DFT results

nickel | DFT-LDA | density of states N(E) averaged over approximately EF ± 0.2 eV: 1.590 states/eV per atom | average band velocity magnitude at EF: 2.988 10⁵ m/s | spin polarization P close to the Fermi level: -79.55 % | maximum spin magnetic moment on a single atom: 0.634 Bohr magnetons [lab value: ordered moment 0.6 μB (for Ni, reduced to saturation at 0 K)]
NaCl-type scandium monoselenide | DFT-LDA | density of states N(E) averaged over approximately EF ± 0.2 eV: 0.603 states/eV per atom | average band velocity magnitude at EF: 6.561 10⁵ m/s
nickel monoaluminide in Amm2, orthorhombic, started as Pm | DFT (PBE) | density of states N(E) averaged over approximately EF ± 0.2 eV: 0.514 states/eV per atom | total energy with respect to the Amm2 structure: 0.40 meV atom⁻¹
B2 LaZn | DFT (PBE) | density of states N(E) averaged over approximately EF ± 0.2 eV: 1.077 states/eV per atom | average band velocity magnitude at EF: 3.892 10⁵ m/s | polycrystalline shear modulus in the Voigt-Reuss-Hill approximation: 25.58 GPa | VRH Young's modulus: 65.01 GPa | second-order elastic constant C11: 68.74 GPa | second-order elastic constant C12: 36.48 GPa